Computed values

Calculations on Zr₃HfO₈ (I4̄2m) with DFT (PBE) (remark: doubtful: it includes the strain energy of another functional's geometry) yield a heat of formation of -3.43 eV atom⁻¹.
Calculations on SrInAs (P3m1) with DFT (PBE) yield an atomic volume of 31.0 Å^3/atom.
Calculations on Pd₃Ni₃GeSi₂ (Pm) with DFT (PBEsol) yield an atomic volume of 12.7 Å^3/atom.
Calculations on TiTaO₄ (I4̄m2) with CHGNet 0.3.0 (machine-learned potential) yield a c44 of 8.43 GPa and an isotropic Poisson ratio (VRH) of 0.408.
Calculations on In3GaPAs3 (R3m) (+3% uniaxial strain along [11-20]) with DFT (PBEsol) yield an energy relative to the unstrained structure of 4.867 meV/atom and a σ_uniaxial (tensile > 0) of 2.094 GPa.
With DFT-LDA, we obtain for Na₃AgO (Pm3̄m) (-0.8% biaxial strain in the (001) plane) an atomic volume of 17.9 Å^3/atom.
Calculations on MgHo₂Fe₂ (P4/mbm) with DFT (PBE) yield an atomic volume of 20.7 Å^3/atom.
With DFT (PBE), we obtain for L12 PtNi3 (Pm-3m) (on the lattice of MnNi3) a magnetic moment of 0.57 μ_B/atom. Measurements on unstrained PtNi3 (Cu3Au type, Pm-3m) find a saturation moment per atom of 0.415 μB (0 K, ordered state).
With r2SCAN+SOC, we obtain for CsLi₃S₂ (P3̄m1) (-2% biaxial strain in the (0001) plane) a harmonic mean of the directional hole effective masses of 2.554 mₑ.
Calculations on L10 FePt (P4/mmm) with DFT (PBE) yield an average DOS within approximately ±0.2 eV of the Fermi level of 0.631 states/eV per atom, a Fermi-surface average of v_F of 5.283 10⁵ m/s, a spin polarization around the Fermi energy of -37.48 % and a largest single-site spin moment (m_max) of 2.939 μB. Measurements on it find an ordered moment of 2.8 μB (for Fe, by neutron diffraction, on a bulk sample).
Calculations on MoWS₄ (P6̄m2) (+2% biaxial strain in the (0001) plane) with GW (G₀W₀@PBE) yield a calculated electronic band gap of 1.10 eV. When unstrained MoWS4 (alloy, P63/mmc) is measured, the band gap is 1.4 eV (photoluminescence at ambient conditions).
Calculations on MgHg3S4 (Amm2) with DFT (PBE) (remark: doubtful: the gap is so narrow that the bands may be inverted) yield an effective mass of electrons of 0.04 mₑ.
With PET-OMAD-S (machine-learned potential), we obtain for Li₂AuGa (F4̄3m) a min. optical phonon freq. at Γ (imag. as negative) of 133.8 cm-1.
With DFT (PBE), we obtain for SnSi₄Ge₅ (I4̄m2) a heat of formation of 0.06 eV atom⁻¹.
Calculations on vacancy-ordered double perovskite Cs2SnCl6 (Fm-3m) (+2.4% uniaxial strain along [001]) with GW (G₀W₀@PBE) yield a calculated electronic band gap of 5.12 eV. When unstrained Cs2SnCl6 (vacancy-ordered double perovskite, Fm-3m) is measured, the band gap is 3.9 eV.
With r2SCAN+rVV10, we obtain for Mo₂S₃Te (Imm2) an effective mass of electrons of 0.61 mₑ.